Simulation summary

Calculations on Pt2Mo-type VNi2(001) (t_film = 3.8 Å) with PBEsol yield a density of states within about 0.2 eV of the Fermi energy of 2.024 states/eV per atom.
Calculations on a neutral Co interstitial in Co2NiSi6 (P-3m1) (36-atom cell) with PBE yield a density of states within about 0.4 eV of the Fermi energy of 0.241 states/eV per atom.
With rev-vdW-DF2, we obtain for a 2D sheet of Br2 Co1 Cr1 S2 (Pmm2, #25) (2-layer slab) a computed energy gap of 0.0 eV.
Calculations on Bi1 Na3 O4(100) (I-42m, #121) (t_film = 7.9 Å) with PBE yield a computed energy gap of 0.7 eV. Experiment gives bulk Bi1 Na3 O4 (monoclinic, P2/c) a band gap of 2.61 eV (powder).
With SevenNet-0 (machine-learned potential), we obtain for a neutral H interstitial in rock-salt SnP (Fm-3m) (32-atom cell, from the pure elements) an E_f of 0.9 eV.
With PBEsol, we obtain for the (11-20) surface of Al2O3 (R-3) (4.8 Å film) a surface energy σ of 1.6 J/m2. In the lab, Al2O3 (phase not stated) shows a mean surface energy of 0.905 J/m² (face).
With LDA, we obtain for ordered Sn0.5Ge0.5I2 (P2/m, #10) a compression modulus of 18 GPa.
With PBEsol, we obtain for Mn substituting for Mg in Mg2VBr6 (P-31m) (1 in 6) a lattice parameter a of 6.542 angstrom, a c-axis length of 5.930 angstrom, an average nearest-neighbor distance at the 6-coordinate dopant site of 2.637 angstrom and a volumetric strain based on volume per atom of -0.154 %.
Calculations on the point defect Ge_P (next to 1 Ga and 3 In) in ordered In0.5Ga0.5P (R3m, #160) (25% Ge doping) with PBEsol yield a lattice parameter a of 3.964 angstrom, a c-axis length of 40.90 angstrom, an average nearest-neighbor distance at the 4-coordinate dopant site of 2.587 angstrom and a volumetric strain based on volume per atom of 2.271 %.
With LDA, we obtain for Be2 Cd2 Hg1 Te5(11-20) (R3m, #160) (t_film = 4.3 Å) a surface energy σ of 0.3 J/m2.
With r²SCAN, we obtain for a (111) slab of Fe3 Pt1 (roughly 9 angstroms thick) a net magnetic moment μ of 2.4 μB per atom.
With PBE+D3(BJ), we obtain for Cd2 Hg4 S3 Te3 (P3m1, #156) a computed gap between the highest occupied and lowest unoccupied levels of 0.000 eV.
Calculations on Mo1 S4 Ti1 (Pm, #6) with PBE+D3(BJ) yield a volume of 17 A^3/atom.
With MACE-MPA-0 (machine-learned potential), we obtain for Ge1 Mo1(001) (P2_13, #198) (t_film = 10.0 Å) a surface energy σ of 1.7 J/m2.
With PBEsol, we obtain for Ge6 Si5 Sn1 (Pm, #6) an average distance d_avg from Ge to the 4 nearest atoms of 2.441 angstrom.
With MS2, we obtain for the point defect Al_Sn in PbCl2-type tin(II) chloride (25% Al doping) a cell spin magnetic moment of 1 Bohr magnetons and a largest local spin magnetic moment μ_spin of 0.282 Bohr magnetons.
With PBEsol, we obtain for I1 Mg1 Sc1 Se2 (I-4m2, #119) a volume of 29 A^3/atom.
With HSEsol, we obtain for a (10-10) slab of GeTe (germanium monotelluride) (roughly 7 Å in thickness, outermost Te sites occupied by Se) (remark: doubtful: the step to a band edge, which was taken from another method's bands, may not hold here) a computed energy gap of 0.0 eV.
With rev-vdW-DF2, we obtain for Pt1 Si2 Zr1(100) (Pmn2_1, #31) (t_film = 8.1 Å) (remark: doubtful: it includes the strain energy of another functional's geometry) a surface energy σ of 1.4 J/m2.
Calculations on ordered Cd0.5Zn0.5Te(11-20) (R3m, #160) (t_film = 4.5 Å) with HSE06@PBE yield a CBM depth below vacuum of 3.1 eV.
With optB88-vdW, we obtain for Al3 Zn2(001) (Immm, #71) (t_film = 21.2 Å) (remark: doubtful: it includes the strain energy of another functional's geometry) a surface energy σ of 0.8 J/m2.
With MACE-MPA-0 (machine-learned potential), we obtain for alpha-cristobalite silicon dioxide(100) (t_film = 7.6 Å) a surface energy σ of 0.5 J/m2. When SiO2 (amorphous) is measured, the mean surface energy is 0.259 J/m² (296 K, surface enthalpy, dried precipitated silica gel, heat of solution calorimetry).
Calculations on the point defect V_Sb⁰ in β-lithium antimonide (Li-rich environment, 64 atoms per supercell) with MACE-MPA-0 (machine-learned potential) yield an E_f of 0.5 eV.
Calculations on the point defect Sn_Sb in breithauptite (nickel antimonide) (substitution level 1/16) with r²SCAN yield an energy of substitution of -0.1 eV.